According to SevenNet-l3i5 (machine-learned potential), the (11-20) surface of Si2CGe (R3m) (10.0 Å film) has a surface energy of 0.6 J/m2.
At the PBE+D3(BJ) level, Mo₂WS₂Se₄ (Cm) shows a lattice constant a of 15.62 Å, a lattice constant b of 3.243 Å, a lattice constant c of 7.278 Å, a density of 7.358 g/cm³, a mean distance to the nearest neighbour of 2.469 Å and a β of the conventional cell of 112.4 °.
At the PET-OMat-S (machine-learned potential) level, SnVNb₂ (Ama2) shows a lowest optical phonon at the zone centre (negative if imaginary) of 82.91 cm⁻¹.
At the PBEsol level, an ilmenite-type lithium niobate(0001) slab (R3̄) (d_slab = 18.9 Å) shows an electron affinity of 2.8 eV. In the lab, LiNbO3 (R3c) shows an electron affinity of 1.5 eV.
According to PBE0, CdZn3S4 (P3m1) has a computed widest gap near the Fermi level of 3.530 eV and a computed gap between filled and empty levels of 3.530 eV. Experimentally, Cd0.25Zn0.75S (alloy, P63mc) has a band gap of 3.2 eV (film, optical absorption).
According to PBE, a NbHfO₄(001) slab (I4₁/a) (d_slab = 5.2 Å) has a mean distance to the nearest neighbour of 1.957 Å, a distance between the film's outermost nuclei of 4.408 Å and a shortest distance between two atoms of 1.937 Å.
According to PBE, the (010) surface of Mg2CdO3 (Immm) (8.9 Å film) has an ionization energy of 4.9 eV.
At the LDA level, an InBAlAs₃(100) slab (Imm2) (d_slab = 5.7 Å) shows a work function of 4.8 eV.
According to PBE, the V_Si⁰ defect (next to 4 Si) in GeSi₃ (P2/m) (supercell of 32 atoms, under silicon-rich conditions) (remark: doubtful: it includes the strain energy of another functional's geometry) has a formation energy of 2.4 eV.
At the r2SCAN level, the Mg_Sc defect (site 4 of 4) in InSc₅Y₂N₈ (C222) (substituted fraction x = 1/10) shows a lattice constant a of 6.569 Å, a lattice constant b of 9.205 Å, a lattice constant c of 6.583 Å, a mean distance from the doped site to its 6 nearest neighbours of 2.346 Å and a change in volume per atom of -0.216 %.
According to PET-MAD-S 1.6+D3(BJ) (machine-learned potential), the V_S⁰ defect (site 5 of 5) in Mo₄Te₃S₅ (P1) (24-atom supercell, elemental reference states) has a formation energy of 3.2 eV.
According to PBEsol, the V_O⁰ defect (site 2 of 6) in GaInO₃ (Cm) (supercell of 30 atoms) has a mean outward shift of the defect site's first shell of neighbours of -0.308 Å and a largest shift of a host atom of 0.435 Å.
At the SCAN level, a freestanding sheet of Mo₃SeS₅ (Cm) (2-layer stack) (remark: doubtful) shows an ionization energy of 5.3 eV.
At the PBEsol level, the Sn_Al defect in CuAl₂ (Immm) (substituted fraction x = 1/18) shows a density of states within about 0.4 eV of the Fermi level of 0.343 states/eV per atom.
At the PBE level, Al₂GaSrSi (P3̄m1) shows a lattice constant a of 4.185 Å, a lattice constant c of 15.52 Å, a density of 3.377 g/cm³, a mean distance to the nearest neighbour of 2.701 Å and a shortest distance between two atoms of 2.561 Å.
At the PBEsol level, the Sb_Si defect (next to 3 Co, 6 Ru and 2 Si) in CoRuSi (P6̄2m) (substituted fraction x = 1/9) shows a density of states within about 0.4 eV of the Fermi level of 1.105 states/eV per atom, a spin polarisation near the Fermi level of -42.88 %, a net spin moment of the cell of 14.45 μB and a largest spin moment on one atom of 1.303 μB.